Sr₃GaPO₃ (P6₃/mmc) was studied in HSE06 hybrid DFT, where its theoretical smallest valence-to-conduction band gap at the same k-point equals 1.586 eV.

Within AM05, Ge3As4 (P-43m) is found to have a theoretical smallest valence-to-conduction band gap at the same k-point of 0.270 eV.

zinc-blende Si₀.₅Ge₀.₅ (external pressure of 3 GPa) was studied in WC, where its theoretical smallest valence-to-conduction band gap at the same k-point equals 1.975 eV.

Experiment gives unstrained Zr0.5Ti0.5O2 (alloy, Pbcn) a band gap of 3.65 eV (diffuse reflectance at room temperature). ordered Zr₀.₅Ti₀.₅O₂ (C2) (+3% equibiaxial strain in (001), other strain components zero) was studied in HSE06 hybrid DFT, where its theoretical smallest valence-to-conduction band gap at the same k-point equals 4.888 eV.